Simulation summary

At the GFN1-xTB (tight binding) level, WS2 (tungsten(IV) sulfide) (P63/mmc) (+2.4% [11-20] uniaxial strain, lateral dimensions fixed) shows a reciprocal of the direction-averaged inverse hole effective mass of 0.618 m_0, a strain energy of 5.868 meV per atom and a uniaxial tensile stress (negative in compression) of 4.449 GPa. In experiments on WS2 (single layer, P63/mmc), the hole mass is 0.4 m_e (monolayer, film, 110 K, ARPES).
According to EAM (force field), Ti3WCo8 (R3m) has a Hill-averaged shear modulus G_H of 71.50 GPa, a Young's modulus (Voigt–Reuss–Hill average) of 188.8 GPa, an elastic tensor component C11 of 278.1 GPa, an elastic tensor component C12 of 128.4 GPa, an elastic tensor component C13 of 118.9 GPa and an elastic tensor component C33 of 286.2 GPa.
At the LDA level, Ti3Co3GeSi2 (P-62m) shows a density of states within about 0.2 eV of the Fermi energy of 0.728 states/eV per atom.
According to PBEsol+D3(BJ), B3PAs2 (Imm2) (+0.8% (100) biaxial strain) has a strain energy of 1.869 meV per atom and an average in-plane normal stress (+ tensile, − compressive) of 3.067 GPa.
At the LDA level, BiSc2InN4 (P4/mmm) (-1% (001) biaxial strain) shows a density of states within about 0.2 eV of the Fermi energy of 0.123 states/eV per atom.
According to GGA-PBE, a 2D form of TaSe2 (tantalum(IV) selenide) (uniaxially strained in-plane by +2%, normal to a shortest lattice vector, remaining dimensions unchanged) has a min. optical phonon freq. at Γ (imag. as negative) of 128.1 cm^-1.
At the PBE+D3(BJ) level, MoReSe4 (P-6m2) (at 3 GPa) shows a unit-cell edge length a of 3.214 Å, a unit-cell parameter c of 12.35 Å, a mass density of 8.991 g/cm^3, an average distance from each atom to its closest neighbor of 2.515 Å, a shortest Se–neighbor distance in the first coordination shell of 2.511 Å and a longest Se bond length in the first coordination shell of 2.519 Å.
According to GGA-PBE, TiTaCN (P4/mmm) has a density of states within about 0.2 eV of the Fermi energy of 0.355 states/eV per atom, an average Fermi velocity of 7.739 10⁵ m/s, a Hill-averaged shear modulus G_H of 193.8 GPa, a Young's modulus (Voigt–Reuss–Hill average) of 478.4 GPa, an elastic tensor component C11 of 521.8 GPa and an elastic tensor component C12 of 244.5 GPa.
At the GGA-PBEsol level, CuTaCo2 (P4/mmm) (with the lattice vectors of TiTaCo2) shows a calculated energy band gap of 0.00 eV.
At the SCAN level, TaWCN (P3m1) shows a density of states within about 0.2 eV of the Fermi energy of 0.074 states/eV per atom.
According to HSE, a sheet of SbCl3 has an ionization energy of 7.70 eV.
According to GFN1-xTB (tight binding), ZrSi4C5 (P3m1) has a reciprocal of the direction-averaged inverse hole effective mass of 1.244 m_0.
At the MACE-MPA-0 (machine-learned potential) level, B1 yttrium monobismuthide shows a longitudinal wave speed c_L in a polycrystal of 3.455 km/s, a polycrystalline transverse sound velocity of 1.985 km/s and an elastic Debye temperature θ_D of 206.8 K.
According to PBEsol0, InSc3N4 (Pmm2) has a calculated min. direct gap of 3.002 eV.
At the optB88-vdW level, ZnGeO2 (C2/m) (pressurized to 6 GPa) shows an average volume per atom of 11.6 Å³ per atom.
At the PET-OMat-S (machine-learned potential) level, Mn2GeMoO7 (Cm) shows a Hill-averaged shear modulus G_H of 35.59 GPa and a Young's modulus (Voigt–Reuss–Hill average) of 95.03 GPa.
According to GGA-PBEsol, beta-InGaO3 (+1.5% (010) biaxial strain) has an average electron effective mass of 0.20 m_0.
According to PBE+U, K14Ni2O9 (P1) has a net magnetic moment μ of 0.16 μ_B/atom.
At the PET-MAD-S 1.6+D3(BJ) (machine-learned potential) level, GaSb (gallium(III) antimonide) (under biaxial strain of +2% in the (001) plane, other dimensions fixed) (remark: without LO-TO splitting) shows a highest phonon wavenumber at q = 0 (without LO–TO splitting) of 215 cm^-1. Measurements on GaSb (F-43m) find a highest zone-centre phonon of 226 cm⁻¹ (by Raman scattering, on a bulk sample).
According to PET-MAD-S 1.6+D3(BJ) (machine-learned potential), Mo4SSe7 (Cm) (+2.4% biaxial strain in the (100) plane) has an average volume per atom of 21.2 Å³ per atom.
At the GGA-PBEsol level, SrPbTi2O6 (Fm-3m) (under biaxial strain of +2% in the (001) plane, other dimensions fixed) shows an average distance from each atom to its closest neighbor of 2.139 Å, a shortest O–neighbor distance in the first coordination shell of 1.956 Å and a longest O bond length in the first coordination shell of 1.995 Å.
At the LDA level, Sn4Ge7Si (P3m1) (-1.6% (0001) biaxial strain) shows a lattice strain Δd/d_0 of the (0001) planes of 0.774 %.
According to GGA-PBE, Si3Ge2Sn (P3m1) (under uniaxial strain of +0.5% in the [0001] direction) has a density of states within about 0.2 eV of the Fermi energy of 0.072 states/eV per atom, a strain energy of 0.254 meV per atom and a uniaxial tensile stress (negative in compression) of 0.659 GPa.
According to PET-MAD-S 1.6 (machine-learned potential), Cd3S2Te (P-3m1) has a min. optical phonon freq. at Γ (imag. as negative) of 52.89 cm^-1.